Simulation summary

Q: What does PBE+U give for GdAu2Sb2 (P2_1/m)?
A: The largest spin moment on one atom is 6.900 μB.

Q: What does PBE give for VBiAl2O6 (R3)?
A: The magnetic moment is 0.20 μB per atom.

Q: What does PET-OMat-S+D3(BJ) (machine-learned potential) give for In2AlSbAs2 (P3m1) (+1.6% biaxial strain in the (0001) plane) (remark: without LO-TO splitting)?
A: The highest zone-center phonon is 340 cm⁻¹.

Task: estimate the HSE06@PBE result for a sheet of MoW3S2Se6 (-3% biaxial strain in its plane) (remark: doubtful).
Answer: ionization energy 5.17 eV

Task: estimate the PBE0@PBE result for YNbN2S (P-6m2) (+1% uniaxial strain along [0001]).
Answer: calculated band gap 1.75 eV

Task: estimate the HSE06 result for Ga2AlN3 (Immm).
Answer: calculated band gap 2.68 eV
Experimentally, Ga2AlN3 (alloy, P63mc) has a band gap of 4.09 eV (film, photoluminescence peak).

Q: What does LDA give for Ta6AgAl (Pm-3) (+1.5% biaxial strain in the (001) plane)?
A: The volume is 17.1 Å³ per atom.

Q: What does PET-MAD-S 1.6 (machine-learned potential) give for SrCaF4 (P4/mmm)?
A: The volume is 14.8 Å³ per atom.

Task: estimate the PBE+D3(BJ) result for Ga2SeS (P-6m2).
Answer: electron effective mass 0.16 electron masses

Task: estimate the PBE result for a sheet of SnCdS2 (remark: doubtful).
Answer: electron affinity 3.88 eV

Task: estimate the HSE06@PBE result for HfWO5 (Pmn2_1) (-1.5% uniaxial strain along [001]).
Answer: calculated smallest direct gap 2.502 eV

Q: What does PBEsol give for TaNb4N5 (Amm2) (+1.6% biaxial strain in the (010) plane)?
A: The volume is 10.9 Å³ per atom.

Q: What does r2SCAN+D3(BJ) give for Cd2GeZnS4 (Amm2) (at 6 GPa)?
A: The density of states within about 0.2 eV of the Fermi level is 0.092 states/eV per atom.

Q: What does MACE-MPA-0 (machine-learned potential) give for GeSi3 (P3m1)?
A: The volume is 21.2 Å³ per atom.

Q: What does r2SCAN give for double perovskite Cs2AgInF6 (Fm-3m)?
A: The volume is 18.6 Å³ per atom.

Q: What does PET-OMAD-S (machine-learned potential) give for MgInGe (F-43m)?
A: The volume is 24.0 Å³ per atom.

Task: estimate the PBE+D3(BJ) result for HfZrS2Se2 (P3m1) (+2.4% biaxial strain in the (0001) plane).
Answer: hole mass (harmonic mean over directions) 0.559 m_e, energy relative to the unstrained cell 11.17 meV/atom and mean in-plane stress, positive in tension 3.258 GPa

Task: estimate the MACE-MPA-0 (machine-learned potential) result for CoMn3Te4 (C2/m).
Answer: lowest optical phonon at the zone centre (negative if imaginary) 47.00 cm⁻¹

Q: What does SCAN give for Li4TeSeO8 (Amm2) (-3% biaxial strain in the (001) plane) (remark: doubtful)?
A: The hole mass (harmonic mean over directions) is 2.122 m_e.

Task: estimate the LDA result for WC-type TaC (P-6m2).
Answer: density of states within about 0.2 eV of the Fermi level 0.783 states/eV per atom and mean Fermi velocity 3.864 10⁵ m/s

Task: estimate the r2SCAN+rVV10 result for PbSnSbBi (R3m) (at 1 GPa).
Answer: density of states within about 0.2 eV of the Fermi level 0.507 states/eV per atom and mean Fermi velocity 7.423 10⁵ m/s

Q: What does PBE give for zinc-blende InP (-4.5% biaxial strain in the (001) plane, other dimensions held) (remark: without LO-TO splitting)?
A: The highest zone-center phonon is 325 cm⁻¹.
As measured, unstrained InP (zinc blende, F-43m) has a highest zone-centre phonon of 302 cm⁻¹ (confocal micro-Raman).

Task: estimate the PBEsol result for PbGeC2 (P-4m2) (on the lattice of PbSiC2) (remark: without LO-TO splitting).
Answer: highest zone-center phonon 708 cm⁻¹

Q: What does PBEsol give for thortveitite (Sc2Si2O7) (C2/m)?
A: The electron effective mass is 1.91 electron masses.

Q: What does LDA give for Bi-IV (Cmce)?
A: The density of states within about 0.2 eV of the Fermi level is 0.517 states/eV per atom.

Task: estimate the rSCAN result for fcc Ru.
Answer: density of states within about 0.2 eV of the Fermi level 1.050 states/eV per atom and energy relative to the hcp structure 128.6 meV/atom

Q: What does PBE0@PBE give for a nanosheet of PtTe2 (+1.5% uniaxial strain along a shortest lattice vector)?
A: The calculated smallest direct gap is 1.844 eV.

Task: estimate the MACE-MPA-0 (machine-learned potential) result for AlAg3 (Pm-3m) (remark: without LO-TO splitting).
Answer: highest zone-center phonon 179 cm⁻¹

Task: estimate the HSE06@PBE result for Ga5AlAs6 (Cm).
Answer: calculated band gap 1.34 eV

Q: What does PET-OMAD-S (machine-learned potential) give for Zn2STe (P-4m2)?
A: The lowest optical phonon at the zone centre (negative if imaginary) is 68.06 cm⁻¹.

Q: What does SevenNet-l3i5 (machine-learned potential) give for Zn4TeO7 (F-43m) (remark: without LO-TO splitting)?
A: The highest zone-center phonon is 633 cm⁻¹.

Task: estimate the PET-OMAD-S (machine-learned potential) result for rock-salt YS (Fm-3m) (remark: without LO-TO splitting).
Answer: highest zone-center phonon 295 cm⁻¹